Simulation summary

EuNi4Sb2 [I4/mcm] by HSE06 => average DOS within approximately ±0.4 eV of the Fermi level 0.448 states/eV per atom, spin polarization around the Fermi energy 5.37 %, largest atomic spin magnetic moment 6.933 μB
NbV4Rh5 [P4/mmm], +1.2% uniaxial strain along [100] by r2SCAN => average DOS within approximately ±0.2 eV of the Fermi level 1.052 states/eV per atom, strain energy 2.029 meV atom⁻¹, uniaxial tensile stress (negative in compression) 3.661 GPa
BaTa2As2O11 [R-3m], +4.5% shear strain between [1-100] and [11-20] by PBEsol (remark: doubtful) => harmonic mean of the directional hole effective masses 1.502 mₑ
MgSiCl6 [R-3] by PBEsol => CBM effective mass 0.66 mₑ
Sn4H6Cl10Si4 [P-1] by LDA => calculated lowest direct bandgap 3.246 eV
NbPbAs [P4/nmm] by r2SCAN => average DOS within approximately ±0.2 eV of the Fermi level 0.469 states/eV per atom
Na2MgTiS4 [I-42m] by r2SCAN => lowest ω_opt(Γ) (< 0 if imaginary) 72.06 1/cm
Si3As4 [P-43m], -4.5% uniaxial strain along [111] by GW (G0W0@PBE) => calculated lowest direct bandgap 0.545 eV
HfTiN2H2 [P4mm] by r2SCAN => volumetric mass density 6.801 g/cm³, mean nearest-neighbour distance 2.112 Å, unit cell dimension a 3.593 Å, lattice constant c 4.850 Å, average Hf-site bond length (8 nearest neighbors) 2.192 Å
Mn5Co [P-62m] by PBEsol => volume per atom 10.2 Å³ per atom
rokühnite (H4FeO2Cl2), +3% uniaxial strain along [001], other dimensions held by vdW-DF-cx (remark: doubtful) => strain energy 1.662 meV atom⁻¹
CoNi4Cu2 [C2/m] by HSE12s (remark: doubtful) => volume per atom 12.4 Å³ per atom
InGa6As7 [R3m], -2.4% biaxial strain in the (0001) plane by PBEsol => strain energy 13.64 meV atom⁻¹, mean in-plane stress σ_∥ (positive = tensile) -3.920 GPa
NaLiRaSnSe4 [I-4], -1.6% biaxial strain in the (001) plane by HSE06 => calculated band-gap energy 3.03 eV
La3Hg3Sb4 [I-43d] by PET-OMat-S (machine-learned potential) => ΔE_f -0.62 eV atom⁻¹
Sr2VNbO6 [C2/m], spins ferromagnetic by HSE06 (remark: doubtful) => largest atomic spin magnetic moment 1.507 μB
LiClF [I4/mmm] by PBEsol => calculated band-gap energy 1.16 eV
delafossite YCuO2 [R-3m], -1.2% biaxial strain in the (10-10) plane by HSE06 => calculated band-gap energy 3.88 eV [measured: unstrained YCuO2 (phase not stated): optical gap 3.5 eV]
K2CuCl3 [I4/mmm] by HSE06 => ΔE_f -1.45 eV atom⁻¹
V3Ir3Ge2Si [P-62m] by r2SCAN => ΔE_f -0.55 eV atom⁻¹
Ti2NbCu6Al3 [P4/mmm] by PBEsol+DMFT => calculated band-gap energy 0.00 eV
PuSe2 [P4/nmm] by LDA (remark: doubtful: it includes the strain energy of another functional's geometry) => ΔE_f -1.33 eV atom⁻¹
NbW [P4/mmm] by r2SCAN => volume per atom 16.8 Å³ per atom
barite-type BaCrO4 by LAK (remark: doubtful: it includes the strain energy of another functional's geometry) => ΔE_f -2.56 eV atom⁻¹ [measured: formation enthalpy -1446 kJ/mol]